{"formula": "SnSSe", "sg": "C2/m", "case": "nanosheet, 1 layer", "xc": "rev-vdW-DF2", "E_vac − E_CBM [eV]": 5.41}
{"formula": "ordered Hf0.5Ti0.5O2(100) surface", "sg": "C2", "case": "4.8 Å film", "xc": "HSE06", "theoretical minimum direct band gap [eV]": 5.609}
{"formula": "zirconium(III) nitride", "sg": "Cmcm", "case": "C-on-N substitution (CN), under -1.5% of biaxial strain in the (11-20) plane, 25% C", "xc": "r²SCAN", "near-Fermi-level density of states (DOS, window half-width ≈ 0.4 eV) [states/eV per atom]": 0.243}
{"formula": "SiGeN2O(100) surface", "sg": "P21", "case": "14.5 Å film", "xc": "HSE06@PBE", "E_vac − E_CBM [eV]": 3.51}
{"formula": "AuCu3-type MgPd3", "case": "neutral Pd on the Mg site (PdMg), 32-atom cell, Pd-rich", "xc": "PET-OMat-S (machine-learned potential)", "formation energy [eV]": -0.24}
{"formula": "α-PbO2-type titanium(IV) oxide(100) surface", "case": "4.5 Å film", "xc": "GGA-PBE", "VBM depth below vacuum [eV]": 7.89, "expt.": "TiO2 (anatase, I41/amd): ionisation energy = 7.3 eV (valence band maximum relative to vacuum)"}
{"formula": "ordered In0.8Al0.2P(100) surface", "sg": "I-4", "case": "18.5 Å film", "xc": "HSE06@PBE", "E_vac − E_CBM [eV]": 3.11}
{"formula": "ordered InP0.5As0.5", "sg": "P3m1", "xc": "r2SCAN+rVV10", "volume [Å³ per atom]": 26.8}
{"formula": "RhCuF8", "sg": "Imm2", "xc": "LDA", "highest spin moment of any atom [μ_B]": 0.760}
{"formula": "Mg3ZnCd2Te6", "sg": "P31m", "xc": "TPSS", "hole effective mass mh* harmonically averaged over directions [m_0]": 0.314}
{"formula": "oP10-iron tetraboride(001) surface", "case": "9.0 Å film", "xc": "SevenNet-l3i5 (machine-learned potential)", "surface energy γ [J/m²]": 3.11}
{"formula": "LaTiSi2", "sg": "Pmn21", "xc": "GGA-PBE", "formation enthalpy [eV atom⁻¹]": -0.60}
{"formula": "CdHg2Te3(010) surface", "sg": "Imm2", "case": "6.9 Å film", "xc": "r²SCAN", "VBM depth below vacuum [eV]": 5.29}
{"formula": "Zr3Ti4N7", "sg": "C2/m", "case": "neutral Zr on the Ti site (ZrTi) (site 1 of 2), 42-atom cell", "xc": "GGA-PBEsol", "near-Fermi-level density of states (DOS, window half-width ≈ 0.4 eV) [states/eV per atom]": 0.393}
{"formula": "LiPSe2", "sg": "Cc", "xc": "PET-MAD-S 1.6 (machine-learned potential)", "volume [Å³ per atom]": 21.9}
{"formula": "rock-salt PbTe", "sg": "Fm-3m", "case": "(110) surface, 4.6 Å film", "xc": "GGA-PBE", "theoretical energy band gap [eV]": 1.15, "expt.": "bulk PbTe (Fm-3m): band gap = 0.29 eV (powder, diffuse reflectance)"}
{"formula": "HfTi2N3", "sg": "I4/mmm", "case": "neutral Hf on the Ti site (HfTi), 30-atom cell", "xc": "GGA-PBEsol", "near-Fermi-level density of states (DOS, window half-width ≈ 0.4 eV) [states/eV per atom]": 0.370}
{"formula": "vaesite (nickel disulphide)", "xc": "r²SCAN", "near-Fermi-level density of states (DOS, window half-width ≈ 0.4 eV) [states/eV per atom]": 0.706}
{"formula": "Ir7Pt", "sg": "Cmmm", "case": "Ga-on-Pt substitution (GaPt), 1 in 4", "xc": "GGA-PBEsol", "near-Fermi-level density of states (DOS, window half-width ≈ 0.4 eV) [states/eV per atom]": 0.989}
{"formula": "ordered TiSi0.5Ge0.5", "sg": "P-6m2", "xc": "PET-OMat-S (machine-learned potential)", "elastic modulus C44 [GPa]": 99.92}
{"formula": "ordered Hf0.5Zr0.5S2", "sg": "C2/m", "case": "nanosheet, 2 layers", "xc": "r2SCAN+D3(BJ)", "⟨dNN⟩ [angstrom]": 2.541, "separation of the outermost nuclei along the surface normal [angstrom]": 8.765, "avg. interlayer spacing [angstrom]": 5.883}
{"formula": "lithium metaaluminate(001) surface", "sg": "P41212", "case": "7.8 Å film", "xc": "PBEsol+D3", "remark": "doubtful: it includes the strain energy of another functional's geometry", "surface energy γ [J/m²]": 2.13}
{"formula": "WMo2S3Se3", "sg": "Cm", "case": "nanosheet, 2 layers", "xc": "LDA", "remark": "doubtful", "E_vac − E_CBM [eV]": 4.03}
{"formula": "Sc3GaAl4N8", "sg": "R-3m", "xc": "PET-OMat-S (machine-learned potential)", "VRH shear modulus G [GPa]": 144.6, "Young's modulus E in the Hill approximation [GPa]": 356.8, "elastic modulus C11 [GPa]": 450.5, "elastic modulus C12 [GPa]": 128.8, "elastic modulus C13 [GPa]": 88.23, "elastic modulus C33 [GPa]": 497.7}